First-principles data

crystal  symmetry  observed  method  result
tetragonal RbCoBr4  I41/amd  -  r2SCAN+U+rVV10  calculated direct band gap 1.21 eV
T-YTaO4  I41/a  YTaO4 (C2/c): band gap 5.0 eV (transmittance); YTaO4 (phase not stated): optical gap 5.1 eV (undoped, absorption and luminescence spectra)  HSE  calculated direct band gap 6.38 eV; bandgap calculated with spin–orbit coupling (SOC) 6.08 eV; calculated direct band gap with SOC 6.36 eV
triclinic Na3V(SO4)3  P-1  -  HSE  calculated direct band gap 2.97 eV
monoclinic Ag3MnCl2F6  C2/m  -  HSE  calculated direct band gap 0.05 eV
KCe(NH2)4  C2/c  -  HSE  calculated direct band gap 2.70 eV
C17H13BrN4O2S  P-1  -  HSE  calculated direct band gap 3.46 eV; bandgap calculated with spin–orbit coupling (SOC) 3.46 eV
rhombohedral KNa2LaBr6  R3  -  HSE  calculated direct band gap 5.83 eV; bandgap calculated with spin–orbit coupling (SOC) 5.62 eV; calculated direct band gap with SOC 5.69 eV
monoclinic CsVO2(SeO3)  P21  -  r²SCAN  calculated direct band gap 3.39 eV
triclinic CsPaH2Cl8  P-1  -  HSE  calculated direct band gap 4.26 eV; bandgap calculated with spin–orbit coupling (SOC) 4.08 eV; calculated direct band gap with SOC 4.08 eV
orthorhombic Ba2Sc2O5  Pbam  -  HSE  calculated direct band gap 4.32 eV; bandgap calculated with spin–orbit coupling (SOC) 4.17 eV
tetragonal Na5GdMo4O16  I41/a  -  HSE  calculated direct band gap 5.41 eV
orthorhombic CsSeCN  Pnma  -  r2SCAN+rVV10  calculated direct band gap 4.22 eV
orthorhombic SnTe2  Ibam  -  HSE  calculated direct band gap 0.90 eV; bandgap calculated with spin–orbit coupling (SOC) 0.29 eV; calculated direct band gap with SOC 0.94 eV
monoclinic C15H22O2  C2  -  r2SCAN+rVV10  calculated direct band gap 3.26 eV
triclinic C13H11NO3S  P-1  -  HSE  calculated direct band gap 4.57 eV; bandgap calculated with spin–orbit coupling (SOC) 4.53 eV
CaGaAlSe4  P4/nbm  -  r2SCAN+rVV10  calculated direct band gap 2.90 eV
K3Li2AuF9  C2/m  -  HSE  calculated direct band gap 2.07 eV; bandgap calculated with spin–orbit coupling (SOC) 2.00 eV
rhombohedral ordered Rb0.8Na0.2At  R-3m  -  r2SCAN+rVV10  calculated direct band gap 3.37 eV; bandgap calculated with spin–orbit coupling (SOC) 2.55 eV; calculated direct band gap with SOC 2.55 eV
rhombohedral Co3O3(PO4)  R3m  -  HSE  calculated direct band gap 2.92 eV
monoclinic Na3Bi(AsO4)(BO3)  P21/m  -  r²SCAN  calculated direct band gap 4.01 eV; bandgap calculated with spin–orbit coupling (SOC) 3.48 eV
PbPtNpO6  P-31c  -  r²SCAN  calculated direct band gap 1.77 eV; bandgap calculated with spin–orbit coupling (SOC) 1.57 eV
orthorhombic BiMg2IrO8  Cmmm  -  HSE  calculated direct band gap 1.09 eV; bandgap calculated with spin–orbit coupling (SOC) 0.61 eV; calculated direct band gap with SOC 1.12 eV
triclinic K3Mo4O13F·3H2O  P-1  -  r²SCAN  calculated direct band gap 3.65 eV
orthorhombic HgAlF5  Immm  -  HSE  calculated direct band gap 5.10 eV; bandgap calculated with spin–orbit coupling (SOC) 4.77 eV; calculated direct band gap with SOC 4.94 eV